First-principles data

With SOGGA11, we obtain for monoclinic Ti-Nb-Co compound TiNbCo10 (C2/m) a net spin moment of 0.83 Bohr magnetons per atom.
Calculations on rhombohedral La-Ir-Co compound LaIrCo2 (R-3m) (on the lattice of LaFeCo2) with PBEsol yield a net spin moment of 0.42 Bohr magnetons per atom.
Calculations on trigonal lithium ruthenium fluoride (LiRuF6) (P312) with r2SCAN+D3(BJ) yield a net spin moment of 0.38 Bohr magnetons per atom.
Calculations on orthorhombic strontium manganese oxide (Sr2MnO3) (Immm) with HSE06 yield a net spin moment of 0.57 Bohr magnetons per atom.
With LDA, we obtain for PtNi3 (R-3m) a net spin moment of 0.55 Bohr magnetons per atom. Measurements on Ni0.75Pt0.25 (alloy) find a saturation moment per atom of 0.44 μB.
With r2SCAN, we obtain for Ni2In-type CoGeMn (+1.6% biaxial strain in the (10-10) plane) a net spin moment of 1.46 Bohr magnetons per atom. In the lab, unstrained CoGeMn (Ni2In type, P63/mmc) shows a saturation moment per atom of 0.9 μB.
With optB88-vdW, we obtain for cubic Mn-Cu compound Mn3Cu (Pm-3m) (on the lattice of Mn3Pt) a net spin moment of 0.54 Bohr magnetons per atom.
With v2-sregTM, we obtain for rhombohedral calcium nickel oxide (CaNi4O8) (R-3m) (-1.5% uniaxial strain along [0001], other dimensions held) a net spin moment of 0.15 Bohr magnetons per atom.
With LDA (VWN), we obtain for cubic perovskite CaFeO3 a net spin moment of 0.65 Bohr magnetons per atom.
With HSE06, we obtain for rhombohedral bismuth iron oxide (BiFeO3) (R-3c) a net spin moment of 1.00 Bohr magnetons per atom. Experiment gives BiFeO3 (perovskite) a saturation moment per atom of 0.01 μB (in a saturating field, 5 K, weak ferromagnetism of canted antiferromagnet, epitaxial film, SQUID magnetometry).
With PBEsol, we obtain for rhombohedral ruthenium copper bismuth oxide (RuCuBi2O6) (R3) (at 6 GPa) (remark: not the ground state) a net spin moment of 0.22 Bohr magnetons per atom.
Calculations on tetragonal barium manganese antimonide (BaMn2Sb2) (I4/mmm) (+1% uniaxial strain along [100]) with PBEsol (remark: not the ground state) yield a net spin moment of 1.42 Bohr magnetons per atom.
Calculations on Cu2Br3Cl (Pm) with BEEF-vdW (remark: doubtful: it relaxed to a cell whose proportions differ from the given one's by over 8%) yield a net spin moment of 0.15 Bohr magnetons per atom.
Calculations on cubic nickel zirconium fluoride (NiZrF6) (Fm-3m) (+1.5% biaxial strain in the (001) plane, other dimensions held) with HSE06 yield a net spin moment of 0.25 Bohr magnetons per atom.
Calculations on tetragonal Fe-Pt compound Fe4Pt5 (I4/mmm) with rVV10 yield a net spin moment of 1.39 Bohr magnetons per atom.
With r2SCAN, we obtain for cubic strontium yttrium iron oxide (Sr2YFeO6) (Fm-3m) (remark: not the ground state) a net spin moment of 0.30 Bohr magnetons per atom.
Calculations on cubic Mn-Ga compound MnGa4 (Im-3m) (+2% biaxial strain in the (001) plane) with r2SCAN+rVV10 yield a net spin moment of 0.00 Bohr magnetons per atom.
With PBEsol+SOC, we obtain for rhombohedral magnesium chromium bromide (MgCrBr6) (R-3) a net spin moment of 0.26 Bohr magnetons per atom.
Calculations on FeC2N2S2 (C2/m) (+1.5% uniaxial strain along [100], other dimensions held) with HSE06 (remark: not the ground state) yield a net spin moment of 0.57 Bohr magnetons per atom.
Calculations on Co3NiGa4Ge4 (I-42m) with LDA (remark: not the ground state) yield a net spin moment of 0.07 Bohr magnetons per atom.
Calculations on Mn2InC2 (Cmmm) with PBEsol (remark: not the ground state) yield a net spin moment of 1.14 Bohr magnetons per atom.
With r2SCAN, we obtain for WCoRu (Imm2) a net spin moment of 0.65 Bohr magnetons per atom.
Calculations on L12 MnPt3 (Pm-3m) with LDA yield a net spin moment of 1.02 Bohr magnetons per atom. In the lab, it shows a saturation moment per atom of 1.01 μB (Cu3Au type, 0 K, ordered state).
With r2SCAN, we obtain for fct FePt (on the lattice of RuPt) a net spin moment of 1.76 Bohr magnetons per atom. Measurements on unstrained FePt (P4/mmm) find a net moment of 1.7 μB/atom.